* 4H-NbSe₂ (No. 187), Cl_Se center (site 1 of 4), 1/24 substitution: LDA (remark: doubtful: it includes the strain energy of another functional's geometry) energy of substitution -1.3 eV
* (112̄0)-oriented LaFe₂Si surface (No. 160), 7.8-Å-thick slab: HSE06 (remark: doubtful) electron work function 3.6 eV
* (001)-oriented CrBr₂ surface (No. 136), 9.4-Å-thick slab: PBEsol+U magnetic moment per atom 1.3 μB/atom
* Pt₂Si₃ (No. 194), Rh_Si center (6-fold site), 1/18 substitution: r2SCAN lattice parameter along the a axis 3.909 Å, c-axis length 12.03 Å, mean distance between the dopant and its 6 nearest neighbours 2.694 Å, per-atom volume change ΔV/V0 0.126 %
* In₃S₄ (No. 2), Se_S center (5-fold site), 1/20 substitution: r2SCAN energy of substitution 0.1 eV
* PtAg5 (P-6m2), Au substituting for Ag (site 2 of 3), 1 in 20: MS0 (remark: doubtful: it includes the strain energy of another functional's geometry) energy of substitution -0.2 eV
* NaTaO₃ (No. 161): r2SCAN formation enthalpy -2.9 eV/atom [measured: NaTaO3 (orthorhombic perovskite, Pnma): formation enthalpy = -1378 kJ/mol, or -2.856 eV/atom (powder, 298 K, oxide melt solution calorimetry with thermochemical cycle)]
* Ca2IrRh3 (R-3m), Pt substituting for Ir, 1 in 4: PBEsol energy of substitution -1.0 eV
* Sc₅In₂N₇ (No. 12): BLYP calculated largest Eg near the Fermi energy 0.953 eV, calculated gap between the highest occupied and lowest unoccupied levels 0.953 eV
* (101̄0)-oriented MgCd₂Se₃ surface (No. 164), 13.7-Å-thick slab: LAK CBM depth below vacuum 4.9 eV
* (101̄0)-oriented MoBiF₆ surface (No. 148), 4.9-Å-thick slab: HISS calculated band-gap energy 4.1 eV
* Sr₂PoS (No. 123): r2SCAN mean atomic volume 34 Å^3/atom
* La2Bi2O4IBr3 (I4mm): vdW-DF-C09 hole eff. mass (directional harmonic avg.) 1.957 m_e
* WCrO4 (Cmmm), Sb substituting for W, 1 in 4: r2SCAN+rVV10 (remark: not the ground state; doubtful: the cells may differ in a second way, such as a distortion that only some of them made, so their differences needn't come from the stated change) energy of substitution 2.0 eV
* (112̄0)-oriented InAl₃P₂As₂ surface (No. 160), 10.0-Å-thick slab: HSE12+SOC (remark: doubtful: it includes the strain energy of another functional's geometry) γ_surf 0.8 J m-2
* NbWMo₂Se₈ (No. 44), neutral V_Se center (site 2 of 4), 24-atom supercell: r2SCAN (remark: doubtful: the cell's symmetry or starting geometry may have kept it from a lower structure) density of states N(E) averaged over approximately EF ± 0.4 eV 0.337 states/eV per atom
* Ba₆Mg₂In (No. 69), neutral V_Ba center (next to 9 Ba, 1 In and 3 Mg), 27-atom supercell: r2SCAN+SOC density of states N(E) averaged over approximately EF ± 0.4 eV 1.042 states/eV per atom
* PdNi₄In (No. 216), Cu_Ni center, 3.12% Cu-doped: r2SCAN density of states N(E) averaged over approximately EF ± 0.4 eV 1.070 states/eV per atom
* (100)-oriented KNa₂VO₄ surface (No. 121), 14.3-Å-thick slab: vdW-DF-cx E_vac − E_VBM 5.8 eV
* HfPdIn (P-62m), (10-10) surface, 6.6 Å film: PBEsol γ_surf 1.9 J m-2
* Sr2CdGe2OS6 (P-421m): HSE06 calculated band-gap energy 3.6 eV [measured: band gap = 3.13 eV (tetragonal)]
* CaYS₂ (No. 194): SG4 density of states N(E) averaged over approximately EF ± 0.2 eV 0.343 states/eV per atom
* B₈C₄SeS₃ (No. 5): HSE06 formation enthalpy -0.2 eV/atom
* (010)-oriented Sc₆Ge₂PTe₃ surface (No. 12), 11.8-Å-thick slab: PBEsol density of states N(E) averaged over approximately EF ± 0.2 eV 0.451 states/eV per atom